DFT results

cadmium zinc oxide (CdZn₃O₄) (space group No. 156) / PBEsol / volume: 12.8 A^3/atom
hafnium zirconium niobium nitride (HfZr₂Nb₂N₅) (space group No. 160), (0001) biaxial strain, ε = -0.8% / PBE / volume: 11.4 A^3/atom
copper tin oxide (CuSn₃O₄) (space group No. 99), (001) biaxial strain, ε = +1% / vdW-DF-cx / volume: 16.5 A^3/atom
MnP-type CrP / PBE / volume: 12.1 A^3/atom [lab value: volume = 12.47 Å³/atom (diffraction)]
NbOI₂ (space group No. 5) / LDA (remark: doubtful) / volume: 25.8 A^3/atom
Cd₆Te₅Se (space group No. 157), (0001) biaxial strain, ε = +2.4% / PBE / volume: 36.2 A^3/atom
lead zirconium tin oxide (Pb₂ZrSnO₆) (space group No. 8) / SevenNet-l3i5 (machine-learned potential) / volume: 14.9 A^3/atom
Hg₂SSe (space group No. 156), (0001) biaxial strain, ε = -0.75% / Stillinger-Weber (force field) / volume: 26.3 A^3/atom
Cd₅SSe₂Te₂ (space group No. 44) / MS2 / volume: 30.2 A^3/atom
yttrium osmium silicide (YOs₂Si₂) (space group No. 139) / PBE / volume: 16.9 A^3/atom
KYS2 (space group R-3m) / SevenNet-l3i5 (machine-learned potential) / volume: 26.3 A^3/atom [lab value: volume = 25.54 Å³/atom (293 K, diffraction)]
HfSnO4 (space group P4/mmm) / CHGNet 0.3.0 (machine-learned potential) / volume: 11.1 A^3/atom
Al₂AsSb (space group No. 123) / PET-MAD-S 1.6 (machine-learned potential) / volume: 21.0 A^3/atom
tungsten chromium nitride (WCrN₂) (space group No. 156) / PBEsol / volume: 10.9 A^3/atom
potassium zinc chromium oxide (K₂Zn₂Cr₂O₇) (space group No. 34) / PBE+U / volume: 17.6 A^3/atom
bismuth aluminum antimonide (BiAlSb₂) (space group No. 115) / PBE / volume: 37.1 A^3/atom